Ba2ClCsS4Sn (I4/mcm, no. 140) | r²SCAN+rVV10 | volume: 29.9 Å³ per atom [experiment: Ba2ClCsS4Sn (P21/c): volume = 30.44 Å³/atom (153 K, diffraction)]
Cs4Hf3Se14 (C2/c, no. 15) | r²SCAN+rVV10 | volume: 31.7 Å³ per atom [experiment: volume = 31.74 Å³/atom (153 K, diffraction)]
CoGeIr (Pnma, no. 62) | DFT (r2SCAN) | volume: 13.1 Å³ per atom
C3H5N7O2 (Cc, no. 9) | r²SCAN+rVV10 | volume: 9.3 Å³ per atom [experiment: volume = 9.75 Å³/atom (173 K, diffraction)]
Co3FeLa2 (Cm, no. 8) | DFT (r2SCAN) | volume: 17.1 Å³ per atom
PbSn2Br6 (R-3m) | r²SCAN+rVV10 | volume: 34.2 Å³ per atom
Se2Ti (Fd-3m, no. 227) | DFT (r2SCAN) | volume: 22.6 Å³ per atom [experiment: Se2Ti (P-3m1): volume = 21.80 Å³/atom (diffraction)]
Ba4MnO8Ta (Cmmm, no. 65) | r²SCAN+U | volume: 15.9 Å³ per atom
FePt3 (I4/mmm, no. 139) | DFT (r2SCAN) | volume: 14.7 Å³ per atom [experiment: FePt3 (Pm-3m): volume = 14.42 Å³/atom (diffraction)]
CaPdSn4 (P2_1/m, no. 11) | DFT (r2SCAN) | volume: 25.0 Å³ per atom
Ag4RuSc5 (P4/mmm, no. 123) | DFT (r2SCAN) | volume: 19.1 Å³ per atom
Ge4Mn6ScSn2 (P6/mmm, no. 191) | DFT (r2SCAN) | volume: 15.4 Å³ per atom
GaPt6Ta (P4/mmm, no. 123) | DFT (r2SCAN) | volume: 15.3 Å³ per atom
CaCuLaSi3 (Fmmm, no. 69) | DFT (r2SCAN) | volume: 20.9 Å³ per atom
S2Zr (P2_1/m, no. 11) | DFT (r2SCAN) | volume: 20.6 Å³ per atom
MoO(AsO4) (P4/n) | r²SCAN+U+rVV10 | volume: 11.9 Å³ per atom
Cu2PaRa2Se5 (C2/m, no. 12) | r²SCAN+rVV10 | volume: 26.8 Å³ per atom
O3SnSr (C2/m, no. 12) | DFT (r2SCAN) | volume: 14.9 Å³ per atom [experiment: O3SnSr (Pnma): volume = 13.07 Å³/atom (diffraction)]
AuF12P2Sb (P2_1/c, no. 14) | r²SCAN+rVV10 | volume: 15.2 Å³ per atom
Cl4Ga2Mn (Pbam, no. 55) | r²SCAN+U+rVV10 | volume: 25.4 Å³ per atom
Pd16Se7 (I-43m) | DFT (r2SCAN) | volume: 17.2 Å³ per atom
AuF6Rh (C2/m, no. 12) | r²SCAN+rVV10 | volume: 12.7 Å³ per atom
WFe4Pd (F-43m) | DFT (r2SCAN) | volume: 12.7 Å³ per atom
C13H21Cl2FN2Pd (P-1, no. 2) | r²SCAN+rVV10 | volume: 9.4 Å³ per atom
Co6OF11 (Amm2) | r²SCAN+U | volume: 11.5 Å³ per atom
Ag2AuGe (C2/c) | DFT (r2SCAN) | volume: 17.9 Å³ per atom
Ca2NiIr3As4 (P-4m2) | DFT (r2SCAN) | volume: 17.9 Å³ per atom
MnH3C7O3 (P-1, no. 2) | r²SCAN+rVV10 | volume: 11.4 Å³ per atom [experiment: volume = 12.14 Å³/atom (150 K, diffraction)]
CoGa4NiSc2 (Amm2, no. 38) | DFT (r2SCAN) | volume: 15.3 Å³ per atom
CuFe2Cl8 (C2/m) | r²SCAN+U+rVV10 | volume: 24.7 Å³ per atom
HfTiW4 (F-43m, no. 216) | DFT (r2SCAN) | volume: 17.7 Å³ per atom
CuHfF6 (C2/m) | r²SCAN+U | volume: 15.6 Å³ per atom